crystal & space group & system & theory & remark & result & experiment \\
\hline
Mn₂Nd₂Ca₂O₉ & No. 150 & - & HSE06 & 4f levels left out & calculated smallest direct band-gap energy Eg,dir 4.05 eV & - \\
Ti₄Cu₃AgO₁₂ & No. 204 & - & r²SCAN & - & compression modulus 230 GPa & - \\
Ta₃GdO₉ & No. 11 & - & an estimate of Ce³⁺'s light (PBEsol ΔSCF and a learned potential's force constants) & - & estimated ΔE_Stokes(Ce³⁺) 0.44 eV; est. emission FWHM per band (Ce³⁺ doublet, 300 K) 299 meV & - \\
Li5Ni2Co3O10 & P-1 & - & r²SCAN & - & calculated smallest direct band-gap energy Eg,dir 0.36 eV & - \\
ScBaSi₃ & No. 191 & (101̄0) facet & r²SCAN+rVV10 & - & specific surface energy 0.77 J m-2 & - \\
Ta₂HfB₂C₂ & No. 187 & rich: C & r²SCAN & - & surface formation energy of the most favourable termination of the easiest face at the C-rich extreme 2.46 J m-2; WF of the most easily formed facet in its most stable termination at the carbon-rich chemical potential limit 6.33 eV & - \\
KBa₄C₁₂H₈ & No. 164 & - & r²SCAN+rVV10 & - & theoretical density 3.30 g/cm^3; E_compound − E_competing phases 58 meV/atom; energy of cohesion 5.12 eV atom⁻¹; Fermi-level density of states 0.12 per eV per atom & - \\
In₂₁Li₁₇O₄₀ & No. 1 & - & r²SCAN & - & compression modulus 109 GPa & - \\
LaP & No. 194 & (112̄4) facet & r²SCAN & - & specific surface energy 0.83 J m-2 & - \\
TeO₃ & No. 63 & - & HSE06 & - & calculated bandgap energy 2.65 eV & TeO3 (VF3-type rhombohedral (phase I, beta-TeO3), R-3c): band gap 3.25 eV (powder) \\
SrGeSi₅N₈ & No. 8 & substitutional boron on the silicon site & r²SCAN, against HSE06's band edges & - & position of the defect's donor level below E_CBM 3.48 eV; energy of the defect's acceptor level (E_VBM = 0) 1.54 eV; energy separation between the deepest defect level and the nearest band edge 1.54 eV & - \\
AlFe & No. 74 & - & r²SCAN & - & E_f -0.24 eV atom⁻¹ & AlFe (Pm-3m): formation enthalpy -50 kJ/mol, or -0.26 eV/atom (thermochemical measurement) \\
Cu₂SiO₄ & No. 141 & - & r²SCAN+U & - & maximum magnetic moment on an individual atom 0.71 μ_B; magnetization 0.00 T; E(lowest non-FM order) − E(FM) -7 meV per magnetic atom & - \\
Mg23RuMo8O48 & R3 & - & HSE06 & - & cell volume per atom 10.4 Å^3/atom & - \\
TeSe₂ & No. 164 & - & r²SCAN+D4 & - & compression modulus 28 GPa & - \\
Ni9Zn2Ga7 & P-31m & - & r²SCAN & - & theoretical density 8.92 g/cm^3; E_compound − E_competing phases 23 meV/atom; energy of cohesion 3.93 eV atom⁻¹; Fermi-level density of states 0.46 per eV per atom & - \\
K2TiO3 & Cmce & (010) surface & r²SCAN & - & ionization potential 4.27 eV & - \\
W2NiRhB2 & Pmn21 & - & r²SCAN & - & compression modulus 334 GPa & - \\
Mg4Zn2As2Te3 & I-4m2 & neutral Te vacancy, Te-rich & r²SCAN+rVV10 & - & defect formation energy 3.47 eV & - \\
Au₃Ag₂K & No. 65 & - & LDA & - & E_f -0.14 eV atom⁻¹ & - \\
Be₂SrSiO₅ & No. 159 & - & HSE06 & - & calculated smallest direct band-gap energy Eg,dir 6.59 eV; calculated E_gap with SO coupling 6.51 eV & - \\
RhInNiMgO₆ & No. 146 & - & r²SCAN & - & theoretical density 6.24 g/cm^3; E_compound − E_competing phases 116 meV/atom; energy of cohesion 4.63 eV atom⁻¹; Fermi-level density of states 0.35 per eV per atom & - \\
Ga₁₇AuLa₆Ca₆O₆S₃₆ & No. 1 & - & HSE06 & - & net spin moment 0.00 μ_B/atom & - \\
BaO₂ & No. 205 & - & HSE06 & - & calculated smallest direct band-gap energy Eg,dir 4.42 eV & - \\